When L12 Ir3Nb is calculated with vdW-DF2, the bulk modulus K is 255 GPa.
We ran PBEsol on α-beryllium sulfate (+2% equibiaxial strain in (001)) and found that its ε_zz (z normal to the (001) plane) is -1.092 %.
When NaCl-type calcium telluride is calculated with PBE+D3(BJ), the theoretical band gap E_g is 1.45 eV. As measured, it has an optical gap of 4.1 eV.
When NaCl-type scandium monosulfide (+1.6% uniaxial strain parallel to [001]) is calculated with PBEsol, the phonon contribution to the c-axis resistivity at 300 K is 37.81 μΩ-cm, the electron-phonon coupling strength λ is 0.887 and the average distance an electron travels between collisions at 300 K is 2.774 nm. In experiments on unstrained ScS (Fm-3m), the resistivity is 20 μΩ cm (300 K). In experiments on unstrained ScS (rocksalt, Fm-3m), the electron–phonon coupling constant is 0.61 (ceramic, by McMillan's formula, specific heat with McMillan formula).
When silver subfluoride (Ag2F) (P-3m1) is calculated with PW91, the DOS within ~0.2 eV of E_F is 0.127 states/eV per atom.
When MoTiC2 (P-3m1) is calculated with r2SCAN, the E_form is -0.30 eV/atom.
We ran PBEsol on WVCN (#160) (remark: without LO-TO splitting) and found that its highest optical phonon frequency at Γ is 751 cm⁻¹.
We ran optB88-vdW on ScLiS2 (#166) (P = 2 GPa) and found that its effective mass of electrons is 0.55 m₀.